Computed values

LaCu3O4 [Pm-3n]; mBEEF (remark: doubtful: it includes the strain energy of another functional's geometry); ΔE_f -1.58 eV atom⁻¹
C5H12N2S [P21/c, #14], 0.5 GPa; rVV10 (remark: doubtful); electron band mass 3.39 mₑ
InAgS [R-3m, #166]; GGA-PBEsol (remark: doubtful: the average over energy may be far from the value at the Fermi level itself, and can even change the other way); average DOS within approximately ±0.4 eV of the Fermi level 0.202 states/eV per atom
SnSe [Pm-3m]; r²SCAN; ΔE_f -0.11 eV atom⁻¹ [measured: SnSe (Pnma): formation enthalpy = -21.7 kcal/mol (298 K, hot-zone calorimetry)]
Pb4CdS3Se2 [I4/mmm], +2.4% uniaxial strain along [001]; GGA-PBEsol; strain energy per atom 4.796 meV per atom; uniaxial stress (tension positive) 2.334 GPa
Ag2ZnSiSSe3 [Cm, #8], (001)-plane biaxial strain: +2.4%; WC; computed smallest direct gap 0.799 eV
MoAg4 [I4/m]; EAM (force field) (remark: without LO-TO splitting); highest phonon wavenumber at q = 0 (without LO–TO splitting) 170 cm-1
HfPt6Ag [Amm2, #38]; mBEEF; average DOS within approximately ±0.4 eV of the Fermi level 0.761 states/eV per atom
In4Al3P4As3 [R3m, #160], 1.5 GPa; HSE; computed smallest direct gap 1.687 eV
Ca2Ti2SnO8 [C2/m, #12], uniaxial strain ∥ [001]: -1.5%; HSE; longest Ti bond length in the first coordination shell 2.133 Å; average lateral strain 0.512 %
U2Pt2Sn [P4/mbm, #127], under +4.5% shear between [100] and [001]; DFT-LDA; average DOS within approximately ±0.2 eV of the Fermi level 2.861 states/eV per atom; spin polarisation near the Fermi level 74.86 %; largest local spin magnetic moment μ_spin 1.541 μ_B
SrSnS2 [Pmc21, #26]; mBEEF; ΔE_f -1.41 eV atom⁻¹
BaCrF6 [Fm-3m, #225], up-up-down magnetic order; optPBE-vdW; average volume per atom 21.9 A^3/atom [measured: BaCrF6 (R-3m): volume = 13.83 Å³/atom (diffraction)]
C2N2O6S2 [C2/c, #15]; HSE06+D3(BJ) (remark: doubtful); hole conductivity effective mass (directional harmonic mean) 7.538 mₑ
CdIn2SiO6 [R3, #146], ordered, space group R3, 38% unlike pairs; GGA-PBEsol; ΔE_f -1.79 eV atom⁻¹
Ga2SnSi3O11 [P1, #1]; MACE-MPA-0+D3(BJ) (machine-learned potential); ΔE_f -2.41 eV atom⁻¹
MnFe2Cd [P4/mmm, #123]; HSE; average volume per atom 15.7 A^3/atom
BTe3O3F15 [P63/m, #176], (0001)-plane biaxial strain: +3%; TPSSh; computed smallest direct gap 5.794 eV
Al2MoO6 [P-31m, #162]; r²SCAN; hole conductivity effective mass (directional harmonic mean) 0.792 mₑ
Rb2KNb3O9 [P3m1], at 6 GPa; HSE; volume strain ε_V -4.877 %
Cd4S2SeTe [P-4m2, #115]; r²SCAN; average volume per atom 28.6 A^3/atom
Cr2ZnN [P63/mmc, #194]; r²SCAN; average volume per atom 10.6 A^3/atom
GdPtPO [P4/nmm]; GGA-PBEsol; computed E_g 0.00 eV
Y3Rh2CuIn3 [P-62m, #189]; GGA-PBEsol; average volume per atom 20.3 A^3/atom